| Crystal | Space group | Case | expt. | Functional | Remark | Result |
|---|---|---|---|---|---|---|
| HgOHF | P212121 | - | - | r²SCAN+rVV10 | - | modulus of rigidity 13 GPa; E-modulus 35 GPa |
| Cu2FeS3 | Cc | - | - | r2SCAN | - | magnetization M 0.00 μB/atom |
| HfGeO4 | I41md | - | - | r2SCAN | - | total (electronic + ionic) dielectric constant 35.4 |
| Ca6NiAu5 intermetallic | P4/mmm | (101) facet, without spin polarization | - | r2SCAN | - | specific surface energy 0.76 J/m2 |
| Li2NiZnSb2 | Pna21 | (100) surface | - | RPBE | - | DFT (RPBE) adsorption energy for H* -0.06 eV |
| ordered TaCo2Ga0.75Al0.25 | Pm-3m | - | - | r²SCAN, from the Fermi surface | - | average plasma frequency 3.20 eV |
| LaCuTeS | P21/c | - | volume = 23.46 Å³/atom (153 K, diffraction) | r²SCAN+rVV10 | - | cell volume per atom 23.4 Å3/atom |
| In3NaP2Te2 | P-4m2 | - | - | r2SCAN | - | calculated density 4.53 g/cc; energy relative to the most stable decomposition products 33 meV atom⁻¹; cohesive energy per atom 2.98 eV/atom |
| CaCo2O4 | I41/a | - | - | r²SCAN+U | - | bulk elastic modulus 129 GPa |
| SbO5SF | P21/c | - | - | HSE06 | - | calculated bandgap 4.47 eV |
| Cs2SnF4 (cesium tin fluoride) | Pnma | (001) facet | - | r2SCAN | - | semi-local DFT ionization potential (IP) 3.48 eV; electron affinity at the semilocal level 0.81 eV |
| B2 NiSi | - | - | - | r2SCAN | - | E_ads(N) from r2SCAN -0.14 eV |
| TbEr3Br6 (terbium erbium bromide) | P2/m | - | - | HSE06 | 4f levels left out | calculated smallest direct gap 1.28 eV |
| W2KO4F5(001) surface | I-42m | - | - | r²SCAN+rVV10 | - | electron affinity at the semilocal level 5.23 eV; semi-local DFT ionization potential (IP) 9.30 eV |
| KCr3Ir2S8 (potassium chromium iridium sulfide) | C2/m | (20-1) facet | - | r2SCAN | may be polar | specific surface energy 0.66 J/m2 |
| K2Ag intermetallic | P63/mmc | (11-21) facet | - | r²SCAN+rVV10 | - | specific surface energy 0.01 J/m2 |
| Bi2Al31Sb15As16 | C2 | - | - | HSEsol | - | formation energy -0.37 eV/atom |
| AlGa2ScCa4O10(001) surface | P21/c | - | - | PBEsol | - | ionization energy 5.51 eV |
| SiAs2O5(110) surface | Cmc21 | - | - | r2SCAN | - | ionization energy 6.59 eV |
| Ni27Au14Ge10 (nickel gold germanide) | P-3 | (0001) facet, slab: large | - | learned potential, on a structure that it relaxed and DFT didn't | - | machine-learning force field (MLFF) adsorption energy ΔE_ads of C at a geometry relaxed only with the MLFF 4.21 eV; MLIP adsorption energy of CH3 at the MLIP-relaxed geometry, without DFT relaxation 0.99 eV; adsorption energy difference (C minus CH3) from a machine-learning interatomic potential at its own optimized geometry without DFT reoptimization 3.22 eV |
| Pt8Ti8Si7Sb | F-43m | - | - | PBEsol | - | cell volume per atom 17.0 Å3/atom |
| AlZn7Cu16PrGe7S32 | Cm | - | - | B3LYP | - | calculated density 4.09 g/cc; energy relative to the most stable decomposition products 22 meV atom⁻¹ |
| IrVO4 | Cmcm | - | - | r²SCAN+U | - | cell volume per atom 12.3 Å3/atom |
| TiO2(B) | - | - | TiO2 (P42/mnm): formation enthalpy = -943.9 kJ/mol (298 K, CODATA review of thermochemical data) | r2SCAN | - | formation energy -3.33 eV/atom |
| Al5CuS8 thiospinel | - | - | - | derived from HSE06, and from the study of doping limits (r²SCAN+rVV10, against HSE06's band edges) | - | energy difference between the n-type and p-type doping limits 1.69 eV |
| Pb2Ca7Ge7F48 | R3 | - | - | HSE06 | - | calculated band gap with SOC 4.79 eV |
| Ac2Al9 intermetallic | Cmcm | - | - | r2SCAN | - | modulus of rigidity 35 GPa; E-modulus 89 GPa |
| LuNi4Sn intermetallic | F-43m | (100) facet | - | r2SCAN | on (100), nearest to Lu and Ni | r2SCAN NH3* dissociation barrier 0.78 eV; transition-state energy E_TS for dissociative adsorption of NH3 (r²SCAN) -0.35 eV |
| Dy5Lu3Ir2In2 intermetallic | F-43m | - | - | r2SCAN | - | calculated density 10.55 g/cc; total density of states (TDOS) at E_F 0.49 per eV per atom |
| HgAg2GeSeS3(110) surface | Cm | - | - | r2SCAN | - | specific surface energy 0.30 J/m2 |
| FeGa intermetallic | P4/mmm | (100) facet | - | r2SCAN | - | specific surface energy 1.45 J/m2 |
| Pt3AuS4 (platinum gold sulfide) | Cmmm | - | - | r2SCAN | - | formation energy -0.40 eV/atom |